First-principles data

| Formula | Symmetry | Case | lab value | Method | Remark | Result |
|---|---|---|---|---|---|---|
| hexagonal gallium(III) nitride | - | - | hole mass = 0.8 m_e (hexagonal, 300 K) | GGA-PBEsol | - | m_h* (harmonic average over directions) 0.372 mₑ |
| CdMgGa4O8 | F-43m | (001) biaxial strain, ε = +1% | - | GGA-PBEsol | - | electron effective mass m* 0.24 mₑ |
| PtSTe | P-6m2 | in the WSTe lattice | - | LDA | - | near-Fermi-level density of states (DOS, window half-width ≈ 0.2 eV) 0.617 states/eV per atom |
| ScCu2GaO4 | P-3m1 | uniaxial strain ∥ [0001]: +1.6% | - | PBE+U | - | computed lowest direct band-gap energy E_dir 1.912 eV |
| beta-lead(IV) oxide | - | uniaxial strain ∥ [110]: +1.6% | - | PET-OMat-S (machine-learned potential) | - | softest optical mode frequency at q = 0 (negative if unstable) 84.60 cm^-1 |
| BaAu2Se2 | I4/mmm | - | - | PET-OMAD-S (machine-learned potential) | - | softest optical mode frequency at q = 0 (negative if unstable) -50.82 cm^-1 |
| CaHgF4 | Cmmm | - | - | SevenNet-l3i5 (machine-learned potential) | without LO-TO splitting | top zone-centre optical mode 408 cm^-1 |
| In2GaAsSb2 | P3m1 | - | - | GGA-PBE | without LO-TO splitting | top zone-centre optical mode 201 cm^-1 |
| Zr8N5 | P-4m2 | - | - | AM05 | doubtful: it includes the strain energy of another functional's geometry | formation energy per atom -1.6 eV/atom |
| lanthanum lutetium oxide (LaLuO3) | P3m1 | - | - | GGA-PBEsol | - | G_Hill 30.32 GPa; Hill-averaged Young's modulus 84.71 GPa; C11 225.2 GPa; C12 157.6 GPa; C13 90.92 GPa |
| Sb2Ga2PAs3 | Pm | - | - | PET-OMat-S (machine-learned potential) | - | softest optical mode frequency at q = 0 (negative if unstable) 41.05 cm^-1 |
| In2GaPAs2 | Cm | (001) biaxial strain, ε = +1% | - | GGA-PBEsol | without LO-TO splitting | top zone-centre optical mode 333 cm^-1 |
| NaLiTaNbO6 | R3 | +1% uniaxial strain along [1-100], other dimensions held | - | PET-MAD-S 1.6 (machine-learned potential) | - | strain energy E_s 0.730 meV/atom; longitudinal stress in uniaxial tension (+) or compression (−) 2.006 GPa |
| MnRh2In5 | P-1 | - | - | GGA-PBE | - | cell parameter a 5.584 Å; cell parameter along the b axis 7.121 Å; cell parameter along the c axis 8.637 Å |
| IrMn | P4/mmm | - | volume = 13.53 Å³/atom (diffraction) | SevenNet-l3i5 (machine-learned potential) | - | cell volume per atom 13 Å^3/atom |
| SrPbTi2O6 | I-42m | - | - | GGA-PBE | doubtful: it includes the strain energy of another functional's geometry | formation energy per atom -2.7 eV/atom |